[SCAN] cubic Ca4LiB3N6 [Im-3m]: mean atomic volume = 12.7 Å³/atom; vs experiment: volume = 12.86 Å³/atom (diffraction)
[r²SCAN] monoclinic Nb2Mg3O8 [C2/m], -4.5% [001] uniaxial strain: mean atomic volume = 11.5 Å³/atom